Computed values

Formula	Space group	Case	Functional	Remark	Result	measured
fluorite-type silicon(IV) oxide	-	-	r2SCAN meta-GGA	-	volume 7.8 Å³ per atom	SiO2 (P3121): volume = 12.62 Å³/atom (diffraction)
4H-germanium	-	-	PET-OMat-S (machine-learned potential)	-	shear modulus (Hill average) 41.16 GPa; Young's modulus (Hill average) 98.52 GPa; elastic constant C11 112.7 GPa; elastic constant C12 30.98 GPa; elastic constant C13 17.81 GPa; elastic constant C33 128.8 GPa	Ge (Fd-3m): shear modulus = 56.4 GPa (isotropic-solid value), Young's modulus = 132 GPa
ScInN2	R-3m	-	DFT (PBEsol)	-	lowest optical phonon at the zone centre (negative if imaginary) 102.9 cm⁻¹; mean electronic relative permittivity 9.857	-
ordered W0.5Mo0.5Te2	P-3m1, #164	(0001) biaxial strain, ε = -1%	rev-vdW-DF2	-	strain normal to the (0001) plane 0.500 %	-
O6Si2Ti	C2, #5	(001) biaxial strain, ε = +1.5%	PW91	-	calculated band gap 4.05 eV	-
Ba3ZrTi2O9	Pmm2	-	r2SCAN meta-GGA	doubtful	hole mass (harmonic mean over directions) 1.349 m_e	-
ScGa2AlO6	R3	+1.5% shear strain between [0001] and [11-20]	DFT (PBE)	-	mean distance to the nearest neighbour 1.942 Å; shortest distance from Sc to its first shell of neighbours 2.041 Å; longest distance from Sc to its first shell of neighbours 2.214 Å	-
aurous iodide	P63mc, #186	-	HSE06 hybrid DFT	-	calculated band gap 0.27 eV	-